When CsScBr2Cl (P4/mmm) (+1.5% biaxial strain in the (110) plane) is calculated with rev-vdW-DF2, the density of states within about 0.2 eV of the Fermi level is 0.601 states/eV per atom, the energy relative to the unstrained cell is 2.081 meV/atom and the mean in-plane stress, positive in tension is 0.859 GPa.
We ran r2SCAN meta-GGA on PtFe3 (No. 123) and found that its density of states within about 0.2 eV of the Fermi level is 0.677 states/eV per atom, its mean Fermi velocity is 3.265 10⁵ m/s, its spin polarisation near the Fermi level is -64.47 % and its largest spin moment on one atom is 3.056 μB. Experiment gives PtFe3 (Pm-3m) an ordered moment of 2.7 μB (for Fe).